Calculations on rhombohedral Ag2SnCdCl6 (space group R3, #146) with DFT (PBEsol) yield a calculated band-gap energy of 2.39 eV. Calculations on tetragonal Zr2AuAs4 (space group P-4m2, #115) with OFR2 yield an enthalpy of formation of -0.74 eV/atom. Calculations on trigonal Mg3Cd2HgTe6 (space group P3m1, #156) with DFT (PBEsol) (remark: doubtful: two programs disagree under PBEsol) yield an orientationally averaged electronic relative permittivity ε_r,∞ of 8.422, a κ_ph(300 K) perpendicular to the c axis of 2.807 W/m-K and a polarization-averaged long-wavelength refractive index of 2.902. Calculations on tetragonal Sc3TiIn4 (space group I4/mmm, #139) with DFT (PBEsol) yield a Debye temperature from elastic constants of 335.5 K. With EAM (force field), we obtain for purple plague (AuAl2) (space group Fm-3m, #225) (+2.4% biaxial strain in (001), no Poisson relaxation) a frequency of the lowest Γ-point optical mode (negative values denote imaginary frequencies) of 144.8 cm⁻¹. With LDA (VWN), we obtain for tetragonal RhNiSb (space group P4/nmm, #129) a calculated band-gap energy of 0.00 eV. Calculations on tetragonal FeCo3Ga4 (space group P4/mmm, #123) with DFT (LDA) (remark: doubtful) yield a net magnetic moment μ of 0.18 μ_B/atom. With hybrid DFT (HSE06), we obtain for orthorhombic NbSi4C2Ge3 (space group Imm2, #44) an enthalpy of formation of 0.26 eV/atom. Calculations on Y4SeS3Cl4 (space group Fmm2) with HSE06+D3 yield an atomic volume of 27.7 Å^3/atom. With r²SCAN+rVV10, we obtain for Sr2Fe2OS2Cl2 (space group I4/mmm) (-2% uniaxial strain along [001]) a net magnetic moment μ of 0.89 μ_B/atom. With SOGGA, we obtain for BeCd2ZnS4 (space group R3m) an atomic volume of 20.4 Å^3/atom. Calculations on hexagonal Ca3Al (space group P-6m2, #187) with hybrid DFT (HSE06) yield an enthalpy of formation of 0.06 eV/atom. Calculations on hexagonal Ca7Be (space group P-6m2, #187) with DFT (PBEsol) yield an enthalpy of formation of 0.25 eV/atom. With DFT (r2SCAN), we obtain for SrMg2AsP (space group P3m1) (3 + 3 superlattice) a volumetric mass density of 3.340 g/cm³, an average nearest-neighbor distance ⟨d_NN⟩ of 2.738 Å, a unit-cell edge length a of 4.353 Å, a cell length c of 22.01 Å, an avg. distance from As to its 4 NNs of 2.661 Å and an avg. distance from P to its 4 NNs of 2.623 Å. Calculations on monoclinic SnPbGe10 (space group Cm, #8) with SOGGA yield an atomic volume of 24.8 Å^3/atom. Calculations on rhombohedral Ta2B (ditantalum boride) (space group R3m, #160) with DFT (PBEsol) yield an atomic volume of 13.8 Å^3/atom. As measured, Ta2B (I4/mcm) has a volume of 13.56 Å³/atom (diffraction). Calculations on monoclinic LaLuY2O6 (space group Pm, #6) (-0.5% strain applied along the [100] axis) with DFT (r2SCAN) yield a static dielectric constant ε_0 of 20.0. Calculations on tetragonal SrSnN2 (space group I-42d, #122) with SOGGA (remark: doubtful) yield an orientationally averaged electronic relative permittivity ε_r,∞ of 6.654 and a polarization-averaged long-wavelength refractive index of 2.579. With DFT (r2SCAN), we obtain for Ga5Sb3N6As2 (space group P3m1) (remark: doubtful: this method may have relaxed the cell to another structure than the given one; without LO-TO splitting) a highest optical phonon frequency at Γ of 681 cm⁻¹. With DD-RSH-CAM, we obtain for rhombohedral Sr2TeBr2 (space group R-3m, #166) (+2.25% strain applied along the [0001] axis) a calculated band-gap energy of 4.83 eV. With DFT (r2SCAN), we obtain for trigonal Hf2Zr2C (space group P-3m1, #164) a N(E) within ~0.2 eV of E_F of 0.628 states/eV per atom, a free-carrier plasma energy averaged over all directions of 3.196 eV, an unscreened plasma energy in the basal plane of 3.614 eV, a Drude ħω_p (c-axis component) of 2.126 eV, an orientationally averaged ρλ figure of merit of 18.25 10⁻¹⁶ Ω m² and an in-plane ρλ product of 15.14 10⁻¹⁶ Ω m². Calculations on triclinic Sb3AsO4F4 (space group P1, #1) with rVV10 yield a bulk elastic modulus of 17 GPa. Calculations on monoclinic SnWMoSe6 (space group Cm, #8) with hybrid DFT (HSE06) yield a calculated E_g^dir of 0.957 eV. With SevenNet-0 (machine-learned potential), we obtain for orthorhombic Sb2Te3 (antimony(III) telluride) (space group Fdd2, #43) (remark: without LO-TO splitting) a highest optical phonon frequency at Γ of 145 cm⁻¹. When Sb2Te3 (rhombohedral) is measured, the highest zone-centre phonon is 165 cm⁻¹ (A1g mode). Calculations on LiMgRhH6 (space group F-43m) with r²SCAN+SOC yield an electron effective mass m* of 0.49 m0. With PET-OMat-S (machine-learned potential), we obtain for orthorhombic Pt3Au6ZnHg2 (space group Cmm2, #35) (ε_biax = -2% in the (100) plane) an atomic volume of 17.5 Å^3/atom. With DFT (PBEsol), we obtain for β-Ga2O3 (space group C2/m) (-1.6% uniaxial strain along [100]) a total energy per atom referenced to zero strain of 1.301 meV atom⁻¹ and a tension-positive uniaxial stress of -2.161 GPa. Calculations on In2AlGa3N6 (space group P1) with GFN1-xTB (tight binding) yield a frequency of the lowest Γ-point optical mode (negative values denote imaginary frequencies) of 76.29 cm⁻¹. Calculations on rock-salt lead(II) telluride (space group Fm-3m, #225) (+2.25% uniaxial deformation along [110], cell otherwise fixed) with DFT (r2SCAN) yield a frequency of the lowest Γ-point optical mode (negative values denote imaginary frequencies) of -33.57 cm⁻¹. With HISS+SOC, we obtain for trigonal Nb4Ti3Mo2 (space group P-3m1, #164) (cell parameters taken from Nb4W3Mo2) a N(E) within ~0.2 eV of E_F of 1.002 states/eV per atom. Calculations on monoclinic PbCd3Zn2Se6 (space group Cm, #8) with PET-OMat-S (machine-learned potential) yield an arithmetic mean of the Voigt and Reuss shear moduli of 14.20 GPa, a VRH Young's modulus of 37.62 GPa, a polycrystalline Poisson's ratio ν (Hill average) of 0.325, a longitudinal wave speed c_L in a polycrystal of 3.117 km s⁻¹, a polycrystalline transverse sound velocity of 1.587 km s⁻¹ and a Debye temperature from elastic constants of 173.9 K. Calculations on cubic CaSc3N (space group Pm-3m, #221) with PET-OMat-S (machine-learned potential) yield a longitudinal wave speed c_L in a polycrystal of 5.474 km s⁻¹, a polycrystalline transverse sound velocity of 2.453 km s⁻¹ and a Debye temperature from elastic constants of 300.4 K.